First-principles data

A neutral Cd-on-Zn antisite defect in ZnHgCd2S4 in P3m1 (32-atom supercell) was studied in HSE06@PBE, where its calculated largest energy gap near the Fermi level equals 1.557 eV and its calculated electronic gap between occupied and empty levels equals 1.557 eV.

A neutral C-on-Si antisite defect (site 2 of 2) in ordered Ge0.5Si0.5C in P3m1 (32-atom supercell) was studied in PBEsol, where its calculated largest energy gap near the Fermi level equals 1.082 eV and its calculated electronic gap between occupied and empty levels equals 1.082 eV.

Within HSE06@PBE, a neutral O-site vacancy in AlInO3 in R3c (40-atom supercell) is found to have a calculated largest energy gap near the Fermi level of 2.511 eV and a calculated electronic gap between occupied and empty levels of 2.511 eV.

A neutral Cd-on-Zn antisite defect (site 3 of 4) in Zn4CdS4Se in Cm (30-atom supercell) was studied in PBE, where its calculated largest energy gap near the Fermi level equals 0.707 eV and its calculated electronic gap between occupied and empty levels equals 0.707 eV.

A neutral Te-site vacancy (6-fold site) in a sheet of Bi2Te3 (35-atom supercell) was studied in HSE06, where its calculated largest energy gap near the Fermi level equals 0.739 eV and its calculated electronic gap between occupied and empty levels equals 0.594 eV.

Within HSE03, a Pb atom occupying a Bi lattice site (site 2 of 2) in a sheet of InBi2SbTe6 (1-in-4 replacement) is found to have a calculated largest energy gap near the Fermi level of 0.577 eV and a calculated electronic gap between occupied and empty levels of 0.000 eV.

Bi substituting for Sb (site 1 of 2) in a sheet of GeSb2Te4 (1 in 8) was studied in r²SCAN, where its calculated largest energy gap near the Fermi level equals 0.512 eV and its calculated electronic gap between occupied and empty levels equals 0.512 eV.

Within HSE03, Br substituting for Cl in K2PtCl4 in P4/mmm (1 in 16) is found to have a calculated largest energy gap near the Fermi level of 3.003 eV and a calculated electronic gap between occupied and empty levels of 3.003 eV.

Within PBE, a Ge atom occupying an Al lattice site in Al2YLaO6 in Imm2 (1-in-8 replacement) is found to have a calculated largest energy gap near the Fermi level of 4.143 eV and a calculated electronic gap between occupied and empty levels of 0.000 eV.

Within SCAN, a neutral P-on-Ga antisite in Ga2Al3P5 in Imm2 (30-atom cell) is found to have a calculated largest energy gap near the Fermi level of 1.148 eV and a calculated electronic gap between occupied and empty levels of 0.134 eV.

NaKSb2O6 in R3 was studied in HSE06@PBE, where its calculated largest energy gap near the Fermi level equals 4.200 eV and its calculated electronic gap between occupied and empty levels equals 4.200 eV.

ordered Ge0.5Si0.5O2 in Pc was studied in HSE06@PBE, where its calculated largest energy gap near the Fermi level equals 5.895 eV and its calculated electronic gap between occupied and empty levels equals 5.895 eV.

Within PBEsol0, a Si atom occupying an As lattice site in Na2KAsO4 in I-42m (1-in-4 replacement) is found to have a calculated largest energy gap near the Fermi level of 4.491 eV, a calculated electronic gap between occupied and empty levels of 0.000 eV, a net spin magnetisation per cell of 1 Bohr magnetons and a largest single-site spin moment (m_max) of 0.209 Bohr magnetons.

Within WC, AlGa2N3 in P3m1 is found to have a calculated largest energy gap near the Fermi level of 2.208 eV and a calculated electronic gap between occupied and empty levels of 2.208 eV. When AlGa2N3 (alloy, P63mc) is measured, the band gap is 4.09 eV (film, photoluminescence peak).

Within r²SCAN, a neutral Zn-site vacancy in Zn2SiO4 in I-42d (28-atom supercell) is found to have a calculated largest energy gap near the Fermi level of 3.265 eV and a calculated electronic gap between occupied and empty levels of 0.000 eV. In experiments on undoped Zn2SiO4 (willemite, R-3), the band gap is 5.4 eV.

A neutral Al-on-In antisite defect in AlGaIn2O6 in P-6m2 (30-atom supercell) was studied in PBEsol, where its calculated largest energy gap near the Fermi level equals 1.407 eV and its calculated electronic gap between occupied and empty levels equals 1.407 eV.

A Sb atom occupying a S lattice site (3-fold site) in Bi2S3 in R-3m (doped with 8.33% antimony) was studied in LDA, where its calculated largest energy gap near the Fermi level equals 0.216 eV and its calculated electronic gap between occupied and empty levels equals 0.000 eV. Experiment gives undoped Bi2S3 (orthorhombic, Pnma) a band gap of 1.25 eV.

I substituting for Se in Mn2SSe in R-3m (1 in 7) was studied in optB88-vdW+U, where its calculated largest energy gap near the Fermi level equals 1.690 eV and its calculated electronic gap between occupied and empty levels equals 0.000 eV.

AlGa5N6 in Cm was studied in HSE06@PBE, where its calculated largest energy gap near the Fermi level equals 3.282 eV and its calculated electronic gap between occupied and empty levels equals 3.282 eV.

Within LDA, a Cl atom occupying a Se lattice site (site 1 of 6) in ordered MoSe1.5Te0.5 in P3m1 (doped with 16.7% chlorine) is found to have a calculated largest energy gap near the Fermi level of 0.256 eV and a calculated electronic gap between occupied and empty levels of 0.000 eV. In the lab, MoSe1.5Te0.5 (alloy, P63/mmc) shows an optical gap of 1.42 eV (1 layer, photoluminescence peak).

A Pb atom occupying an Al lattice site (next to 1 Al and 3 S) in ordered AlSe0.5S0.5 in P-6m2 (1-in-16 replacement) was studied in HSE06 (remark: doubtful), where its calculated largest energy gap near the Fermi level equals 1.298 eV, its net spin magnetisation per cell equals 0.500 Bohr magnetons and its largest single-site spin moment (m_max) equals 0.022 Bohr magnetons.

Within HSE06, a neutral Cd-site vacancy in H2CdGeO4 in Pm (32-atom supercell) is found to have a calculated largest energy gap near the Fermi level of 3.376 eV and a calculated electronic gap between occupied and empty levels of 0.148 eV.

F substituting for O (next to 3 Gd and 1 La) in LaGdO2S in P3m1 (16.7% F) was studied in PBE, where its calculated largest energy gap near the Fermi level equals 2.748 eV and its calculated electronic gap between occupied and empty levels equals 0.000 eV.

Ga2AlPAs2 in I-4m2 was studied in rev-vdW-DF2, where its calculated largest energy gap near the Fermi level equals 1.230 eV and its calculated electronic gap between occupied and empty levels equals 1.230 eV.